Calculated properties

Q: What does PBEsol give for Nb₆CN₅ [No. 187]?
A: The electrical resistivity at 300 K is 23.0 micro-ohm cm.

Q: What does r2SCAN give for Ru₅RhAl₆ [No. 123]?
A: The electrical resistivity at 300 K is 9.1 micro-ohm cm.

Task: estimate the PBEsol result for Ti2NbAl3 [P-3m1].
Answer: electrical resistivity at 300 K 43.1 micro-ohm cm

Task: estimate the PBEsol result for ZrNbV₄ [No. 216] (lattice fixed to that of TaNbV₄) (remark: doubtful).
Answer: electrical resistivity at 300 K 74.0 micro-ohm cm

Task: estimate the PBEsol result for aluminium [No. 225] (+2.25% shear, axes [001] and [110]).
Answer: electrical resistivity at 300 K 2.4 micro-ohm cm
In the lab, unstrained Al (Fm-3m) shows a resistivity of 2.8 μΩ cm (293 K).

Task: estimate the PBEsol result for HfNbV₂C₄ [No. 10].
Answer: electrical resistivity at 300 K 38.9 micro-ohm cm

Q: What does r2SCAN give for Zr3InN [Pmmm] (remark: doubtful)?
A: The electrical resistivity at 300 K is 61.9 micro-ohm cm.

Task: estimate the PBEsol result for NbAuAl [No. 187].
Answer: electrical resistivity at 300 K 50.5 micro-ohm cm

Task: estimate the PBEsol result for NbSiAs [No. 129] ((110) biaxial strain, ε_∥ = -3%, ε_⊥ = 0).
Answer: electrical resistivity at 300 K 28.6 micro-ohm cm
Experiment gives unstrained NbSiAs (P4/nmm) a resistivity of 410 μΩ cm (300 K).

Task: estimate the PBEsol result for Ca₂PtN₂ [No. 139].
Answer: electrical resistivity at 300 K 33.0 micro-ohm cm

Q: What does r2SCAN give for CaNi₄AsP₂ [No. 123]?
A: The electrical resistivity at 300 K is 22.2 micro-ohm cm.

Task: estimate the r2SCAN result for InRh₂Si [No. 123] (lattice fixed to that of MgRh₂Si).
Answer: electrical resistivity at 300 K 16.3 micro-ohm cm